DFT results

compound  symmetry  case  theory  remark  result  experimental value
Co2Ni3Cu2  R3m  -  GGA-PBE  -  cell parameter a 2.501 Å; c 43.33 Å; ρ 8.938 g/cc; average distance from each atom to its closest neighbor 2.488 Å; shortest center-to-vertex distance in the Cu coordination polyhedron 2.501 Å; longest Cu–neighbour distance in the first coordination sphere 2.576 Å  -
NbSnS$_{2}$Se$_{2}$  P$\bar{6}$m2, No. 187  pressurized to 1.5 GPa  PBE+D3(BJ)  -  cell parameter a 3.482 Å; c 11.72 Å; ρ 5.852 g/cc; average distance from each atom to its closest neighbor 2.602 Å; average distance from the Sn site to its 6 nearest neighbors 2.701 Å  -
scheelite-type ReNaO$_{4}$  -  ε$_{biax}$ = +3.6% in the (001) plane  GGA-PBEsol  -  cell parameter a 5.577 Å; c 11.22 Å; ρ 5.199 g/cc; average distance from each atom to its closest neighbor 1.871 Å; shortest center-to-vertex distance in the O coordination polyhedron 1.752 Å; longest O–neighbour distance in the first coordination sphere 1.752 Å  unstrained ReNaO4 (I41/a): density = 5.39 g/cm³; unstrained ReNaO4 (scheelite, I41/a): a = 5.362, c = 11.718 Å
NbTiHfN$_{3}$  P3m1, No. 156  -  GGA-PBE  -  cell parameter a 3.123 Å; c 7.615 Å; ρ 9.329 g/cc; average distance from each atom to its closest neighbor 2.184 Å  -
WTa$_{4}$C$_{5}$  I4/m, No. 87  -  GGA-PBE  -  cell parameter a 7.046 Å; c 4.453 Å; ρ 14.54 g/cc; average distance from each atom to its closest neighbor 2.210 Å; shortest center-to-vertex distance in the Ta coordination polyhedron 2.205 Å; longest Ta–neighbour distance in the first coordination sphere 2.243 Å  -
NbPb$_{2}$LaO$_{6}$  Amm2, No. 38  ε$_{biax}$ = -1.5% in the (001) plane  GGA-PBE  -  cell parameter a 7.925 Å; unit cell dimension b 6.476 Å; c 7.211 Å; ρ 6.660 g/cc; average distance from each atom to its closest neighbor 2.083 Å; shortest center-to-vertex distance in the O coordination polyhedron 1.826 Å  -
Y2ScInN4  I-4m2  +4.5% biaxial strain in the (001) plane  GGA-PBE  -  cell parameter a 5.008 Å; c 9.189 Å; ρ 5.671 g/cc; average distance from each atom to its closest neighbor 2.271 Å; shortest center-to-vertex distance in the N coordination polyhedron 2.205 Å; longest N–neighbour distance in the first coordination sphere 2.506 Å  -
TaPI  P$\bar{6}$m2, No. 187  -  r2SCAN+D3(BJ)  -  cell parameter a 3.636 Å; c 24.31 Å; ρ 8.085 g/cc; average distance from each atom to its closest neighbor 2.621 Å; shortest center-to-vertex distance in the Ta coordination polyhedron 2.422 Å; longest Ta–neighbour distance in the first coordination sphere 2.819 Å  -
CdSnO2  P21/m  -  r2SCAN meta-GGA  -  cell parameter a 5.109 Å; unit cell dimension b 3.521 Å; c 7.779 Å; ρ 6.363 g/cc; average distance from each atom to its closest neighbor 2.120 Å; lattice parameter β (conventional cell) 101.1 °  -
MgCaNH  I4$_{1}$md, No. 109  -  GGA-PBE  -  cell parameter a 4.634 Å; c 10.12 Å; ρ 2.426 g/cc; average distance from each atom to its closest neighbor 2.220 Å; shortest center-to-vertex distance in the Ca coordination polyhedron 2.321 Å; longest Ca–neighbour distance in the first coordination sphere 2.666 Å  -
CsTlOs4O12  I-4m2  -  GGA-PBEsol  doubtful: the cells may differ in a second way, such as a distortion that only some of them made, so their differences needn't come from the stated change  cell parameter a 7.127 Å; c 10.12 Å; average distance from the Tl site to its 6 nearest neighbors 3.119 Å  -
Na6CS  Pmmm  -  GGA-PBEsol  -  cell parameter a 4.839 Å; unit cell dimension b 5.204 Å; c 8.347 Å; ρ 1.438 g/cc; average distance from each atom to its closest neighbor 2.580 Å; shortest center-to-vertex distance in the Na coordination polyhedron 2.526 Å  -
K2TeCl6  Fm-3m  at 1 GPa  GGA-PBEsol  -  cell parameter a 9.901 Å; ρ 2.864 g/cc; average distance from each atom to its closest neighbor 2.747 Å  K2TeCl6 (K2PtCl6 type (J1_1), Fm-3m) at ambient pressure: a = 10.16 Å; K2TeCl6 (phase not stated) at ambient pressure: density = 2.645 g/cm³
2H-AlN  -  -  GGA-PBE  -  cell parameter a 3.132 Å; c 5.024 Å; ρ 3.189 g/cc; average distance from each atom to its closest neighbor 1.904 Å; shortest center-to-vertex distance in the Al coordination polyhedron 1.904 Å; longest Al–neighbour distance in the first coordination sphere 1.916 Å  a = 3.11, c = 4.965 Å (cph), density = 3.26 g/cm³ (2H)
Sr2NCl  R-3m  -2% biaxial strain in the (0001) plane  GGA-PBEsol  -  cell parameter a 3.776 Å; c 21.22 Å; ρ 4.271 g/cc; average distance from each atom to its closest neighbor 2.697 Å; shortest center-to-vertex distance in the Cl coordination polyhedron 3.083 Å; longest Cl–neighbour distance in the first coordination sphere 3.083 Å  unstrained Sr2NCl (R-3m): a = 3.889, c = 20.898 Å (diffraction)
CsAuAgCl3  Ama2  +1.2% biaxial strain in the (001) plane  GGA-PBE  -  cell parameter a 6.299 Å; unit cell dimension b 14.53 Å; c 9.363 Å; ρ 4.218 g/cc; average distance from each atom to its closest neighbor 2.667 Å; shortest center-to-vertex distance in the Au coordination polyhedron 2.331 Å  -
Zn$_{4}$S$_{3}$Se  P3m1, No. 156  uniaxial strain ∥ [11$\bar{2}$0]: +2%  GGA-PBEsol  -  cell parameter a 3.830 Å; c 12.52 Å; ρ 4.496 g/cc; average distance from each atom to its closest neighbor 2.334 Å; shortest center-to-vertex distance in the Zn coordination polyhedron 2.313 Å; longest Zn–neighbour distance in the first coordination sphere 2.445 Å  -
Mg$_{3}$H$_{4}$O$_{5}$  P$\bar{3}$m1, No. 164  uniaxial strain ∥ [1$\bar{1}$00]: -2%  r2SCAN+D3(BJ)  -  cell parameter a 3.022 Å; c 11.85 Å; ρ 2.745 g/cc; average distance from each atom to its closest neighbor 1.326 Å; shortest center-to-vertex distance in the Mg coordination polyhedron 2.039 Å; longest Mg–neighbour distance in the first coordination sphere 2.144 Å  -
CoTi$_{3}$CGe$_{2}$  Fd$\bar{3}$m, No. 227  -  GGA-PBE  -  cell parameter a 11.35 Å  -
L10 PdFe  P4/mmm, No. 123  pressurized to 5 GPa  GGA-PBEsol  -  cell parameter a 2.642 Å; c 3.681 Å; ρ 10.49 g/cc; average distance from each atom to its closest neighbor 2.623 Å; shortest center-to-vertex distance in the Pd coordination polyhedron 2.623 Å; longest Pd–neighbour distance in the first coordination sphere 2.642 Å  PdFe (L1_0, P4/mmm) at ambient pressure: a = 2.73, c = 3.73 Å (small primitive tetragonal cell)
Li2HfWO6  R3  -  GGA-PBE  -  cell parameter a 5.207 Å; c 13.94 Å; ρ 7.186 g/cc; average distance from each atom to its closest neighbor 1.966 Å; shortest center-to-vertex distance in the Li coordination polyhedron 2.017 Å; longest Li–neighbour distance in the first coordination sphere 2.278 Å  -
wurtzite MgO  -  ε$_{biax}$ = +2% in the (11$\bar{2}$0) plane  GGA-PBEsol  -  cell parameter a 3.335 Å; c 5.116 Å; ρ 2.771 g/cc; average distance from each atom to its closest neighbor 1.984 Å; shortest center-to-vertex distance in the O coordination polyhedron 1.984 Å; longest O–neighbour distance in the first coordination sphere 2.002 Å  unstrained MgO (Fm-3m): density = 3.58 g/cm³ (Irtran 5)
NbTiSi$_{4}$  F222, No. 22  -  GGA-PBEsol  -  cell parameter a 4.782 Å; unit cell dimension b 8.254 Å; c 8.571 Å; ρ 4.970 g/cc; average distance from each atom to its closest neighbor 2.533 Å  -
NaLaSn2O6  Fm-3m  -  GGA-PBE  -  cell parameter a 8.146 Å; ρ 6.087 g/cc; average distance from each atom to its closest neighbor 2.205 Å  -